First-principles data

According to PBEsol, nickel on the cobalt site in full-Heusler SnCo₂Hf (site fraction 1/16) has a substitution energy of -0.04 eV. At the vdW-DF3-opt1 level, the (11-20) surface of InAl3P2As2 [R3m] (10.0 Å film) shows an ionization potential (IP) of 5.53 eV. According to rVV10, a two-dimensional (2D) nanosheet of MnPSe₄ [C2/m] (layer count 2) has an energy of cleavage of 0.45 J m⁻². At the HSE06 level, the (110) surface of ZrPdAg [I4mm] (7.4 Å film) (remark: doubtful) shows a work function of 4.21 eV. At the HSE06 level, the (110) surface of Ag5Cu [P4/mmm] (8.1 Å film) (remark: doubtful) shows a DOS near E_F (about ±0.2 eV) of 0.236 states/eV per atom. According to r2SCAN, CrMn₂GeN [I4/mcm] (remark: doubtful; without LO-TO splitting) has an ω_max(Γ) of 589 1/cm. Experimentally, LuVO4 (I41/amd) has an optical gap of 3.76 eV (at an unstated temperature, by optical absorption, on a single crystal). According to PBEsol, the (101) face of scheelite lutetium vanadate (4.5 Å thick layer) has a computed E_g of 3.46 eV. According to PBEsol, Ga₆Mn₅ [Immm] has a magnetization M of 1.06 μB/atom.